Simulation summary

tantalum disilicide in I4/mmm | DFT (r2SCAN) | V/N: 14 Å3/atom [expt.: TaSi2 (P6422): volume = 14.47 Å³/atom (diffraction)]
Ba$_{3}$Ca$_{3}$SnBi$_{2}$ in P$\bar{6}$2m | r2SCAN+rVV10 | V/N: 38 Å3/atom
Rb2AlF5 in P4/mmm | hybrid DFT (HSE06) | calculated minimum direct band gap: 8.49 eV
Sr2FeCrO6 in P1 | r2SCAN+U | mass density: 5.45 g/cm^3 | ΔE vs. competing phases: 67 meV per atom
CuB6S3 in C2/m | DFT (PBE) | magnetic moment: 0.0 Bohr magnetons per atom
PbMn$_{2}$O$_{3}$(CO$_{3}$) in P$\bar{1}$ | r2SCAN+rVV10 | largest site-resolved magnetic moment: 3.92 μB | magnetic polarization J: 0.21 T | E(lowest non-FM order) − E(FM): -56 meV per magnetic atom
La3RuIn in Pm-3m | DFT (r2SCAN) | V/N: 33 Å3/atom
aluminium azide in R32 | DFT (r2SCAN) | V/N: 14 Å3/atom
LuAcS3 in Pnma | r2SCAN with spin-orbit coupling | VBM spin splitting (r2SCAN): 0.000 meV | valence-band-edge Rashba constant calculated with r²SCAN: 0.00 eV Å | r2SCAN spin splitting at the conduction band minimum: 0.000 meV | r²SCAN conduction-band-edge Rashba constant: 0.00 eV Å | valley splitting Δ$_{v}$ of the valence band edge at the r²SCAN level: 0.000 meV
AlRuO$_{4}$ in I4$_{1}$md | a study of an altermagnet's splitting in HSE06 (with r2SCAN's k-mesh correction) (remark: from a coarse k-mesh) | HSE06 mean altermagnetic band splitting: 0.151 eV
Cs$_{3}$AgS$_{2}$ in R$\bar{3}$c | derived from G0W0 from HSE06 | E$_{g}$(G0W0) − E$_{g}$(HSE06): 1.03 eV
Cs$_{2}$CuMnF$_{6}$ in I4/mmm | r2SCAN+U | magnetic moment: 0.6 Bohr magnetons per atom
Zr$_{3}$Te in I$\bar{4}$ | DFT (r2SCAN) | magnetic moment: 0.0 Bohr magnetons per atom
disodium tetrafluoroberyllate in Fddd | DFT (PBE) | formation energy: -3.0 eV/atom
VMn$_{2}$ in I4/mmm | DFT (PBE) | calculated band gap: 0.0 eV
LiTaIrAl in F$\bar{4}$3m | DFT (PBE) | calculated minimum direct band gap: 1.34 eV
trigonal GST-124 | r2SCAN+rVV10 | mass density: 6.33 g/cm^3 | ΔE vs. competing phases: 8 meV per atom | atomization energy per atom: 2.91 eV/atom [expt.: density = 6.467 g/cm³ (stable, layered, calculated from lattice parameters)]
Ta2NbN3 in P-62m | PBEsol, at 300 K with vibrations | PBEsol volume at 300 K including vibrational effects: 10.72 Å3/atom
Y$_{3}$GaGe in Cmmm | DFT (r2SCAN) | formation energy: -0.8 eV/atom
Y$_{4}$Se$_{3}$ in Pm$\bar{3}$m | DFT (r2SCAN) | formation energy: -1.6 eV/atom
Th$_{2}$RhSi$_{3}$ in Fmmm | DFT (r2SCAN) | V/N: 21 Å3/atom
YbRe2 in P63/mmc | DFT (r2SCAN) | G: 61 GPa | Young's modulus E: 166 GPa
ZrPd$_{2}$Si$_{2}$(112) in I4/mmm | DFT (r2SCAN) | WF: 4.7 eV
NaCrOF$_{2}$ in C2/c | hybrid DFT (HSE06) | calculated minimum direct band gap: 2.95 eV